LDA gives KAgTe (P-6m2, no. 187) an average volume per atom of 29.7 A^3/atom. MVS gives Y<sub>2</sub>Ag<sub>2</sub>SeS<sub>3</sub> (Cm, no. 8) a m<sub>e</sub>* of 0.84 m_0. r2SCAN gives MgRh<sub>3</sub>B (Pm-3m, no. 221) a DOS near E<sub>F</sub> (about ±0.2 eV) of 0.700 states/eV per atom, a direction-averaged Drude plasma frequency of 4.573 eV and a direction-averaged ρλ of 10.23 10⁻¹⁶ Ω m². r2SCAN predicts that ScTaO<sub>4</sub> (P2/c, no. 13) (constrained to the ScBiO<sub>4</sub> lattice) has a mean distance to the closest neighbouring atom of 1.990 Å and an average of the 6 shortest interatomic distances from the Ta site of 2.035 Å. TM gives Na<sub>2</sub>CdZn<sub>3</sub>AlGaS<sub>8</sub> (P1, no. 1) a hole conductivity effective mass (directional harmonic mean) of 0.649 m_0. HSE06 predicts that AuSn<sub>2</sub>Sb (R-3m, no. 166) has a lowest q = 0 optical phonon frequency ν<sub>opt</sub> (minus sign if imaginary) of 67.23 cm^-1. HSE06 gives K2PbF2Cl2 (I4/mmm) a lowest q = 0 optical phonon frequency ν<sub>opt</sub> (minus sign if imaginary) of -77.70 cm^-1. r2SCAN predicts that AlTaO<sub>4</sub> (F-43m, no. 216) has an average volume per atom of 23.6 A^3/atom. In experiments on AlTaO4 (C2/m), the volume is 11.73 Å³/atom (diffraction). CHGNet 0.3.0 (machine-learned potential) gives Cd<sub>2</sub>ZnS<sub>3</sub> (P3m1, no. 156) a lowest q = 0 optical phonon frequency ν<sub>opt</sub> (minus sign if imaginary) of 35.07 cm^-1. HSEsol predicts that ZrRuFeSn (F-43m, no. 216) has a lowest q = 0 optical phonon frequency ν<sub>opt</sub> (minus sign if imaginary) of 202.7 cm^-1. HSEsol predicts that FeNi2Ge (Fm-3m) has an elastic stiffness constant C<sub>44</sub> of 112.0 GPa, a maximum spin magnetic moment on a single atom of 3.341 μB and a Poisson's ratio (Voigt–Reuss–Hill average) of 0.388. r2SCAN predicts that MgSrPdAg (R3m, no. 160) has a ρλ figure of merit for basal-plane transport of 14.26 10⁻¹⁶ Ω m² and a (ρλ)_c of 22.28 10⁻¹⁶ Ω m². PBEsol gives InBiS (P2<sub>1</sub>/m, no. 11) an average of the 3 shortest interatomic distances from the Bi site of 3.066 Å. HSE06+D3(BJ) predicts that InHBrI (R3m, no. 160) (remark: doubtful: it relaxed to a cell whose proportions differ from the given one's by over 8%; without LO-TO splitting) has a highest phonon wavenumber at q = 0 (without LO–TO splitting) of 915 cm^-1. MACE-MPA-0 (machine-learned potential) predicts that Zr<sub>4</sub>In<sub>2</sub>BC (P-3m1, no. 164) has a Voigt–Reuss–Hill shear modulus of 55.94 GPa, a Hill Young's modulus E<sub>H</sub> of 143.3 GPa, an elastic stiffness constant C<sub>11</sub> of 178.7 GPa, an elastic stiffness constant C<sub>12</sub> of 77.01 GPa, an elastic stiffness constant C<sub>13</sub> of 70.10 GPa and an elastic stiffness constant C<sub>33</sub> of 190.9 GPa. B3PW91 gives CdO₂Sr (R3̄m) a theoretical lowest direct bandgap of 3.823 eV. r2SCAN predicts that Sr<sub>2</sub>Mg<sub>2</sub>Ag<sub>4</sub>Al<sub>3</sub>In (Cm, no. 8) has a crystal density of 5.102 g/cm3, a mean distance to the closest neighbouring atom of 2.821 Å, a length of lattice vector a of 17.14 Å, a unit-cell parameter b of 4.594 Å, a lattice constant c of 7.937 Å and a conventional unit-cell parameter β of 117.6 °. PET-OMat-S+D3(BJ) (machine-learned potential) gives Sc2O2S (P-3m1) a bulk modulus B<sub>0</sub> of 142 GPa. rVV10 predicts that SnI<sub>2</sub> (P3m1, no. 156) has an average volume per atom of 41.3 A^3/atom. PBEsol gives CsCd<sub>2</sub>BO<sub>3</sub>BrCl (R3, no. 146) a heat of formation of -1.68 eV per atom. PBEsol predicts that Sr2AgAuO4 (C2/m) has an average volume per atom of 15.3 A^3/atom. HSE06 predicts that Rb<sub>2</sub>CaMgF<sub>6</sub> (Fm-3m, no. 225) (at p = 1.5 GPa) (remark: without LO-TO splitting) has a highest phonon wavenumber at q = 0 (without LO–TO splitting) of 483 cm^-1. HSE06 predicts that BaZnCd<sub>3</sub> (I4mm, no. 107) has an average volume per atom of 27.5 A^3/atom. PBEsol gives Ga<sub>2</sub>GeS (I-42d, no. 122) (remark: doubtful) an average electronic part of the relative permittivity of 13.55, a κ<sub>L</sub>,c(300 K) of 9.453 W/(m·K) and a long-wavelength index of refraction (isotropic average) of 3.681.